DFT results

LiRh in P-6m2, hexagonal, (0001) plane strained biaxially by -1%; SevenNet-l3i5 (machine-learned potential); elastic strain energy: 3.353 meV/atom; average in-plane stress (tensile positive): -4.105 GPa
Ta4RhAl11 in C222, orthorhombic; GGA-PBE; theoretical band gap: 0.00 eV
K2WF4Cl2 in P4/mmm, tetragonal; GGA-PBEsol; mean density of states in a window of roughly ±0.2 eV centred on EF: 0.893 states/eV per atom
8H-SiC; GGA-PBEsol; volume per atom: 10.3 A^3/atom [expt.: volume 10.34 Å³/atom (8-layer polytype, diffraction)]